formula & space group & case & lab value & functional & remark & result \\
\hline
As2 Ba1 Hf1 O8 & P$\bar{3}$m1 & lattice fixed to that of BaHfP$_2$O$_8$ & - & GGA-PBEsol & - & median energy of the optical transitions 9.548 eV \\
Au1 Ce4 Pt3 & Pmm2 & - & - & LDA & - & formation energy -0.83 eV/atom \\
YAl2CNO & R-3m & on the lattice of ScAl2CNO & - & r²SCAN & - & computed smallest direct gap 1.273 eV \\
SnFe3 & Pm-3m & - & SnFe3 (P63/mmc): saturation moment per atom = 1.7 μB (single crystal, 2 K, SQUID magnetometry) & PBEsol+SOC & - & net magnetic moment 1.62 μB/atom \\
GaSbO$_4$ (gallium antimonate) & Pnc2 & - & - & PET-OMat-S (machine-learned potential) & without LO-TO splitting & highest zone-center phonon frequency 731 cm-1 \\
Au4 W1 & I4/m & ε_[100] = +1%, uniaxial & - & r²SCAN & - & volume 17.1 Å³/atom \\
Ba1 O6 Pb1 Sn2 & R32 & - & - & GGA-PBEsol & - & mean electron effective mass 0.51 m_e \\
wurtzite lithium bromide & - & under 3 GPa pressure & LiBr (NaCl structure, Fm-3m) at ambient pressure: band gap = 7.95 eV & GW (G0W0@PBE) & - & computed band gap 7.61 eV \\
Ag1 Eu1 F1 Te1 & P4/nmm & ε_[110] = -3%, uniaxial & - & GGA-PBEsol & - & mean transverse strain 1.169 % \\
Mo1 Zn6 & Fm$\bar{3}$m & - & - & r²SCAN & - & volume 15.8 Å³/atom \\
Ge1 Pb2 Se4 & P2$_1$/m & - & - & r²SCAN & - & volume 28.6 Å³/atom \\
ordered GaP$_{0.5}$As$_{0.5}$ & Cm & (010) biaxial strain, ε = +2% & - & LDA & - & volume 21.5 Å³/atom \\
Cd1 Mo1 N2 & P6$_3$mc & ε_[0001] = -1.5%, uniaxial & - & r²SCAN & - & lattice constant a 2.975 Å; lattice constant c 12.41 Å; density 8.254 g/cm³; mean distance to the nearest neighbour 2.101 Å; shortest distance from Mo to its first shell of neighbours 2.077 Å; longest distance from Mo to its first shell of neighbours 2.128 Å \\
Cs2InSb & P21/m & +0.5% uniaxial strain along [010] & - & r²SCAN & - & volume 49.8 Å³/atom \\
Bi2 Ru1 & C2/m & - & - & vdW-DF3-opt1 & - & formation energy 0.13 eV/atom \\
B1 Ga1 P2 Si4 & I$\bar{4}$ & - & - & PET-MAD-S 1.6 (machine-learned potential) & - & formation energy -0.07 eV/atom \\
WNbSeTe3 & P3m1 & - & - & rev-vdW-DF2 & - & volume 24.9 Å³/atom \\
Hg2 S1 Se4 Zn3 & R3m & - & - & HSE & - & computed smallest direct gap 0.929 eV \\
C2 Cu1 Sc2 & C2/m & - & - & GGA-PBEsol & - & volume 13.3 Å³/atom \\
C5 Nb1 Si2 Ti2 & P3m1 & - & - & WC & - & volume 12.2 Å³/atom \\
Cd2Hg2SSe3 & P3m1 & - & - & HSE & - & computed band gap 0.63 eV \\
C$_4$H$_8$Cl$_2$N$_8$Zn & P2$_1$/c & - & - & LDA & - & computed smallest direct gap 4.429 eV \\
LiTaI6 & C2/m & - & - & PET-OMat-S+D3(BJ) (machine-learned potential) & without LO-TO splitting & highest zone-center phonon frequency 257 cm-1 \\
NbAgGe2 & P4/nmm & - & - & r²SCAN & - & formation energy -0.14 eV/atom \\
MgS & R3m & - & MgS (Fm-3m): volume = 17.61 Å³/atom (diffraction) & r²SCAN & - & volume 22.7 Å³/atom \\
CsTlRuCl6 & F-43m & - & - & r²SCAN & - & density 4.299 g/cm³; mean distance to the nearest neighbour 2.606 Å; lattice constant a 10.02 Å; mean distance from the Cl site to its first shell of neighbours 2.338 Å \\
Br3 I3 K2 S1 & Fmm2 & - & - & GGA-PBEsol & without LO-TO splitting & highest zone-center phonon frequency 292 cm-1 \\
NaSnCl$_3$ (sodium trichlorostannate) & Cm & - & - & DD-r2SCANH & - & computed band gap 5.01 eV \\
LuBiC3N6 & R3 & +1% biaxial strain in the (0001) plane & - & r²SCAN & - & energy relative to the unstrained cell 0.530 meV/atom; mean in-plane stress, positive in tension 0.848 GPa \\
C$_{10}$H$_6$Te$_2$ & P$\bar{1}$ & (001) biaxial strain, ε = -1.2% & - & r2SCAN+D4+SOC & - & hole mass (harmonic mean over directions) 1.890 m_e \\
Co3 Pt1 & P$\bar{6}$m2 & - & - & mBEEF & - & net magnetic moment 1.43 μB/atom \\
O3 Pt1 Sr1 & P6$_3$22 & - & - & M06-HF & - & computed band gap 10.84 eV \\